Simulation summary

When the neutral B vacancy (V_{B}) in MgAlB4 [Immm] (vs. pure elements, 24 atoms/cell) is calculated with DFT-r2SCAN, the formation energy is 2.62 eV.
We ran PET-MAD-S 1.6 (machine-learned potential) on Pd2In3 [P-3m1] and found that its atomic volume is 19.9 Å³/atom.
We ran PBE+D3(BJ) on BiSbSeTe2 [R3m] and found that its calculated energy of the lowest unoccupied state relative to the highest occupied state is 0.173 eV.
We ran DFT-PBE on a Heusler Co2FeSi(110) slab (7.9 Å slab) and found that its density of states within about 0.2 eV of the Fermi energy is 0.585 states/eV per atom, its spin polarization near the Fermi level is -22.12 % and its highest spin moment of any atom is 2.925 μ_B.
We ran DFT-r2SCAN on the (010) surface of ZnGeN2 [P21/c] (12.7 Å film) and found that its conduction band minimum below the vacuum level is 4.24 eV.
We ran DFT-PBE on a ZrTiCu2(110) slab [P4/mmm] (6.7 Å slab) and found that its density of states within about 0.2 eV of the Fermi energy is 1.345 states/eV per atom, its spin polarization near the Fermi level is 6.32 % and its highest spin moment of any atom is 0.523 μ_B.
We ran RPBE on the (11-20) surface of HfSiC2 [R3m] (6.6 Å film) and found that its valence band maximum below the vacuum level is 3.66 eV.
When LaWB4 [Cmmm] is calculated with revTPSS, the density of states within about 0.4 eV of the Fermi energy is 0.130 states/eV per atom.
When a Nb2CN(10-10) slab [R-3m] (3.6 Å slab) is calculated with DFT-PBE, the E_vac − E_F is 3.50 eV.
When a neutral Ag interstitial in AgAl [R-3m] (32-atom cell, Ag-rich) is calculated with SevenNet-l3i5 (machine-learned potential), the formation energy is 1.96 eV.
When a Tl2FeGeTe4(100) slab [I-42m] (12.3 Å slab) is calculated with DFT-PBEsol, the surface formation energy is 0.20 J m-2.
Experimentally, bulk FeB4 (Pnnm) has a band gap of 0 eV (a metal, no gap). We ran r2SCAN+rVV10 on an oP10-iron tetraboride(010) slab (10.5 Å slab) and found that its calculated E_gap is 0.00 eV.
When Fe substituting for Zn in Li2ZnSnSe4 [I-4] (1 in 4) is calculated with DFT (LDA), the net spin magnetic moment per cell is 4 μ_B and the highest spin moment of any atom is 3.269 μ_B.
Measurements on Pt0.5Ni0.5 (alloy, Fm-3m) find a formation enthalpy of -9.264 kJ/mol (298 K, solid solution, from solid Pt and Ni). We ran DFT-PBEsol on CuAu-type NiPt and found that its E_f is -0.09 eV atom⁻¹.
We ran DFT-PBEsol on PdPtGeSi [Pm] and found that its average nearest-neighbor distance around Pt (CN = 10) is 2.691 Å and its average nearest-neighbor distance around Pd (CN = 10) is 2.694 Å.
We ran DFT-PBEsol on a GeSiO4(001) slab [P21/c] (9.4 Å slab) and found that its valence band maximum below the vacuum level is 7.18 eV.
In the lab, SnS (Fm-3m) shows a = 5.8 Å (diffraction). In the lab, SnS (orthorhombic, Pnma) shows a density of 5.08 g/cm³. We ran DFT-PBEsol on NaCl-type tin monosulfide and found that its a is 5.738 Å, its ρ is 5.301 g/cm3, its mean nearest-neighbour distance is 2.869 Å and its average nearest-neighbor distance around Sn (CN = 6) is 2.869 Å.
As measured, undoped InGaO3 (β-Ga2O3 type, C2/m) has a band gap of 3.3 eV (approximate). When the neutral O self-interstitial (O_{i}) in InGaO3 [R3c] (40-atom supercell) is calculated with PBE0@PBE, the calculated maximum gap around the Fermi energy is 3.939 eV and the calculated energy of the lowest unoccupied state relative to the highest occupied state is 3.939 eV.
We ran vdW-DF-C09 on a L12 Pt3Cd(111) slab (11.5 Å slab) and found that its density of states within about 0.2 eV of the Fermi energy is 1.001 states/eV per atom.
When a (110) film of InP (about 12 Å thick) is calculated with DFT (LDA), the conduction band minimum below the vacuum level is 4.28 eV.
When a rock salt lutetium monosulfide(110) slab (7.5 Å slab) is calculated with WC, the density of states within about 0.2 eV of the Fermi energy is 0.428 states/eV per atom.
When the neutral In vacancy (V_{In}) in Al3In [I4/mmm] (supercell of 36 atoms, under indium-rich conditions) is calculated with SevenNet-0 (machine-learned potential), the formation energy is -0.20 eV.
We ran DFT-PBE on the neutral Te self-interstitial (Te_{i}) in alpha-manganese telluride (36-atom supercell) and found that its density of states within about 0.4 eV of the Fermi energy is 0.393 states/eV per atom, its spin polarization near the Fermi level is -2.21 %, its net spin magnetic moment per cell is 0.226 μ_B and its highest spin moment of any atom is 3.977 μ_B.
We ran vdW-DF2 on a neutral F interstitial in GeSb2Se2Te2 [R3m] (28-atom cell) and found that its calculated energy of the lowest unoccupied state relative to the highest occupied state is 0.000 eV.
We ran DFT-PBEsol on a neutral Sb vacancy in a sheet of Sb2SeTe2 (35-atom cell) (remark: doubtful) and found that its net spin magnetic moment per cell is 0.911 μ_B.
When a (111)-oriented slab of AuGa2 (ca. 7 Å thick, outermost gallium exchanged for indium) is calculated with DFT-PBE, the E_vac − E_F is 3.79 eV.
Measurements on AlN (P63mc) find an ionisation energy of 9.5 eV (air-exposed epitaxial film, unchanged after sputter and anneal, synchrotron ARUPS). We ran r2SCAN+D3(BJ) on a cubic aluminum nitride(110) slab [F-43m] (10.9 Å slab) and found that its valence band maximum below the vacuum level is 5.80 eV.
We ran DFT-PBE on Au substituting for Ag in AlAgCu2 [P2/m] (25% Au) and found that its a is 4.502 Å, its unit-cell parameter b is 2.898 Å, its unit-cell parameter c is 4.525 Å, its average bond length at the dopant site (12 nearest neighbors) is 2.729 Å and its ΔV_atom/V_atom is 0.029 %.
We ran DFT (LDA) on an InGaAsSb(11-20) slab [R3m] (4.3 Å slab) and found that its mean nearest-neighbour distance is 2.495 Å, its slab thickness between the outermost nuclei is 3.109 Å and its minimum nearest-neighbour distance is 2.377 Å.
When a CrFeNiCu(110) slab [P4mm] (3.4 Å slab) is calculated with DFT-PBEsol, the surface formation energy is 2.49 J m-2.
We ran DFT-PBEsol on Al4PAs2Sb [R3m] and found that its calculated maximum gap around the Fermi energy is 0.377 eV and its calculated energy of the lowest unoccupied state relative to the highest occupied state is 0.377 eV.
When the (11-20) facet of gallium(III) sulfide (Ga2S3) [R-3] (12.4 Å slab) is calculated with PET-OMat-S (machine-learned potential) (remark: doubtful: the cells may differ in a second way, such as a distortion that only some of them made, so their differences needn't come from the stated change), the surface formation energy is -0.33 J m-2.